With PBEsol, we obtain for the (10-10) surface plane of Cs5RbCl6 [#164] (4.2-Å-thick slab) a conduction band minimum below the vacuum level of 1.27 eV.
With PBE, we obtain for a (001) film of InTaO4 (t ≈ 8 Å, outermost O atoms replaced with Se) a conduction band minimum below the vacuum level of 5.44 eV.
With r2SCAN, we obtain for the (11-20) surface of SrZn2Sb2 [P-3m1] (4.5 Å film) a conduction band minimum below the vacuum level of 2.91 eV.
Calculations on the (100) surface of β-Ga2O3 [C2/m] (12.1 Å film) with PBE+D3 yield a conduction band minimum below the vacuum level of 5.05 eV. Measurements on it find an electron affinity of 4 eV (single crystal, (100) face, photoemission spectroscopy).
With PBEsol, we obtain for the (11-20) surface plane of ordered InP0.5Sb0.5 [#160] (6.6-Å-thick slab) a conduction band minimum below the vacuum level of 4.60 eV.
With PBEsol, we obtain for the (0001) surface plane of quartz-type GeO2 (7.6-Å-thick slab) a conduction band minimum below the vacuum level of 5.45 eV.
With RPBE, we obtain for the (110) surface plane of AlN [#216] (7.8-Å-thick slab) a conduction band minimum below the vacuum level of 3.02 eV. Experimentally, AlN (wurtzite, P63mc) has an electron affinity of 1.9 eV (298 K).
With PBEsol, we obtain for Se substituting for S (next to 1 Mo and 2 W) in a sheet of WMoS4 (1 in 24) (remark: doubtful) a conduction band minimum below the vacuum level of 3.99 eV.
Calculations on the (001) surface plane of Co2GeS2Se [#4] (11.1-Å-thick slab) with PBEsol yield a conduction band minimum below the vacuum level of 4.95 eV.
With rev-vdW-DF2, we obtain for a sheet of PbFBr [#129] (2 layers thick) a conduction band minimum below the vacuum level of 4.50 eV.
Calculations on the (11-20) surface plane of In2AlSb3 [#156] (4.5-Å-thick slab) with r2SCAN yield a conduction band minimum below the vacuum level of 3.69 eV.
Calculations on a sheet of 4H-SnS2 [#186] (4 layers thick) with PBE+D3 (remark: doubtful) yield a conduction band minimum below the vacuum level of 5.34 eV. As measured, SnS2 (P-3m1) has an electron affinity of 4.24 eV.
Calculations on the (100) surface plane of baddeleyite (ZrO2) (10.1-Å-thick slab) with r2SCAN yield a conduction band minimum below the vacuum level of 3.54 eV. Experimentally, ZrO2 (phase not stated) has an electron affinity of 2.4 eV.
Calculations on a sheet of BiSb5Se9 with PBEsol yield a conduction band minimum below the vacuum level of 4.94 eV.
Calculations on the (110) surface plane of YScN2 [#123] (7.0-Å-thick slab) with HSE06 yield a conduction band minimum below the vacuum level of 2.55 eV.
With PBE, we obtain for the (110) surface plane of ScCoTe [#216] (6.4-Å-thick slab) a conduction band minimum below the vacuum level of 3.52 eV.